* La2NiCdO6 (R-3), R-3 chemical order, 57% hetero-pairs: DFT (r2SCAN) atomic volume 13 Å^3/atom
* Hf2S3Te (P3m1): r2SCAN+D3(BJ) atomic volume 24 Å^3/atom
* In2Ga2ZnCuO8 (Pm), [010] axis strained uniaxially by +1%: DFT (r2SCAN) atomic volume 12 Å^3/atom
* Au2SnS2Se (Cmc21): BEEF-vdW (remark: doubtful: it relaxed to a cell whose proportions differ from the given one's by over 8%) atomic volume 31 Å^3/atom
* hexagonal strontium nickelate, P = 6 GPa: r2SCAN+rVV10 atomic volume 11 Å^3/atom
* Bi4Se3 (R-3m): GFN1-xTB (tight binding) atomic volume 28 Å^3/atom
* Fe4Rh5Zn (P4/mmm): DFT (PBEsol) atomic volume 13 Å^3/atom
* MgNi4Sb2 (R-3m): MACE-MPA-0 (machine-learned potential) (remark: doubtful: it relaxed to a cell whose proportions differ from the given one's by over 8%) atomic volume 16 Å^3/atom
* Sc2CuC2 (C2/m): DFT (r2SCAN) atomic volume 14 Å^3/atom
* lutetium tantalate (I41/amd): MACE-MPA-0+D3(BJ) (machine-learned potential) atomic volume 14 Å^3/atom [measured: LuTaO4 (P2/c): volume 11.92 Å³/atom (diffraction)]
* KLuO2 (P63/mmc), P = 10 GPa: DFT (PBEsol) atomic volume 14 Å^3/atom
* Mg2Zn4Se5Te (Cm): PET-OMAD-S (machine-learned potential) atomic volume 25 Å^3/atom